Calculated properties

| Crystal | Symmetry | Case | Method | Remark | Result | expt. |
|---|---|---|---|---|---|---|
| AsCo₄Ge | P-6m2 | - | SevenNet-0 (machine-learned potential) | - | lowest Γ-point phonon frequency excluding acoustic modes (imaginary reported as negative) -65.11 cm⁻¹ | - |
| Mg₂O₃Zn | P6₃mc | - | MACE-MPA-0 (machine-learned potential) | - | relative energy taking the P3m1 atomic ordering with 17% unlike-species pairs as zero -2.508 meV atom⁻¹ | - |
| MoO₆V₃ | R3 | +1.2% uniaxial strain along [0001] | DFT (PBE) | doubtful | magnetization M 0.31 μB per atom | - |
| Al₂LuO₆Y | R3 | on the lattice of LuBiAl2O6 | SCAN | - | calculated band gap E_g 5.63 eV | - |
| w-BN | P63mc | +3.38% shear strain between [1-100] and [11-20] | DFT (PBE) | - | calculated E_g^dir 7.859 eV | BN (hexagonal (layered), P63/mmc): smallest direct gap 6.42 eV (film, 300 K, photocurrent excitation spectroscopy) |
| Cs5SeCl3 | P-62m | - | MACE-MPA-0+D3(BJ) (machine-learned potential) | - | volume per atom 55.2 Å³ per atom | - |
| GeSi₃ | P-4m2 | -1.5% biaxial strain in the (100) plane | MACE-MPA-0 (machine-learned potential) | - | lowest Γ-point phonon frequency excluding acoustic modes (imaginary reported as negative) 130.6 cm⁻¹ | - |
| F₇Fe₂K₂Rb | I4/mmm | - | DFT (r2SCAN) | - | highest spin magnetic moment among all atomic sites 3.670 Bohr magnetons | - |
| B2 MgY | Pm-3m | started as CsCl type | DFT (r2SCAN) | - | incompressibility 44 GPa | bulk modulus 42 GPa (Voigt average from measured stiffnesses) |
| BaO₁₂Sb₄Sr | P2/m | +2.25% uniaxial strain along [100], other dimensions held | vdW-DF2 | doubtful | directionally averaged hole effective mass (harmonic mean) 4.572 m0 | - |
| Hf₂O₈TaV | Cmm2 | - | DFT (PBEsol) | - | electronic DOS in a window of about ±0.4 eV centered on the Fermi energy 0.316 states/eV per atom; spin polarization around the Fermi energy 99.71 %; highest spin magnetic moment among all atomic sites 1.747 Bohr magnetons | - |
| AsBi₃Ca₂Mg₄ | Cm | - | DFT (PBEsol) | doubtful: it includes the strain energy of another functional's geometry | formation energy per atom -0.64 eV atom⁻¹ | - |
| CoCrO₄Pt₂ | C2/m | +1.5% biaxial strain in the (001) plane, other dimensions held | DFT (PBEsol) | doubtful | magnetization M 0.37 μB per atom | - |
| CdHg₃S₃Te | Pmm2 | - | DFT (PBE) | doubtful: it includes the strain energy of another functional's geometry | formation energy per atom -0.08 eV atom⁻¹ | - |
| AsIn₂P | F-43m | - | MACE-MPA-0 (machine-learned potential) | - | lowest Γ-point phonon frequency excluding acoustic modes (imaginary reported as negative) 50.78 cm⁻¹ | - |
| TaTi2C2Si | P-6m2 | - | DFT-LDA | - | volume per atom 11.8 Å³ per atom | - |
| AlAs₄GaIn₂ | Cm | - | DFT (PBE) | - | minimum first-shell distance around In 2.649 Å; longest In–neighbour distance in the first coordination sphere 2.680 Å | - |
| Ni2SeS | P-6m2 | - | DFT (PBE) | - | mass per unit volume 6.554 g/cc; ⟨d_NN⟩ 2.429 Å; unit-cell edge length a 3.569 Å; unit cell dimension c 5.247 Å; average of the 7 shortest interatomic distances from the Ni site 2.454 Å | - |
| Al₂Ge₂Te₅ | P-3m1 | on the lattice of Ge2Ga2Te5 | DFT-LDA | doubtful | electronic DOS in a window of about ±0.2 eV centered on the Fermi energy 0.136 states/eV per atom | - |
| AlBN2 | Pmc21 | - | DFT (PBEsol) | - | unit-cell edge length a 2.817 Å; b lattice parameter 5.014 Å; unit cell dimension c 4.556 Å; mass per unit volume 3.396 g/cc; ⟨d_NN⟩ 1.657 Å; minimum first-shell distance around Al 1.841 Å | - |
| LuNiPtSi₂ | I4mm | - | DFT (PBEsol) | - | mass per unit volume 10.40 g/cc; ⟨d_NN⟩ 2.445 Å; unit-cell edge length a 3.904 Å; unit cell dimension c 10.17 Å; average of the 18 shortest interatomic distances from the Lu site 3.198 Å | - |
| Se₂Zr | I4₁/amd | - | GFN1-xTB (tight binding) | - | volume per atom 25.9 Å³ per atom | - |
| CoFe₂Ni | Fm-3m | at 6 GPa | DFT (PBEsol) | - | volume per atom 10.8 Å³ per atom | - |
| FeI₂ | - | two-dimensional (2D) nanosheet | DFT (PBEsol) | - | work function 4.87 eV | - |
| Mo₂PS₂ | R-3m | - | PBE+D3(BJ) | - | electronic DOS in a window of about ±0.2 eV centered on the Fermi energy 0.651 states/eV per atom | - |
| K2NaMnF6 | I4/mmm | -2.4% biaxial strain in the (001) plane | MACE-MPA-0 (machine-learned potential) | - | volume per atom 15.0 Å³ per atom | - |
| Cu₂FP | P-4m2 | - | SevenNet-0 (machine-learned potential) | - | volume per atom 13.3 Å³ per atom | - |
| AuSbSe₂ | P4mm | - | PBE+D3(BJ) | - | formation energy per atom 0.02 eV atom⁻¹ | - |
| Hf₂S₃Te₃ | - | two-dimensional (2D) nanosheet, +2% biaxial strain in its plane | DFT (r2SCAN) | - | energy difference ΔE with respect to the unstrained lattice 3.507 meV atom⁻¹; mean in-plane stress (σ_xx + σ_yy)/2 (negative in compression) 1.110 N/m | - |
| AgCu₂Sn | Fm-3m | +0.75% biaxial strain in the (001) plane | WC | - | volume per atom 15.4 Å³ per atom | - |
| InSe₂Tl | I4/mcm | - | revPBE+D3(BJ) | - | electronic DOS in a window of about ±0.2 eV centered on the Fermi energy 0.293 states/eV per atom | - |
| AlGaPSb | I2₁2₁2₁ | - | SevenNet-0+D3(BJ) (machine-learned potential) | without LO-TO splitting | maximum zone-center phonon frequency (no LO-TO splitting) 401 cm⁻¹ | - |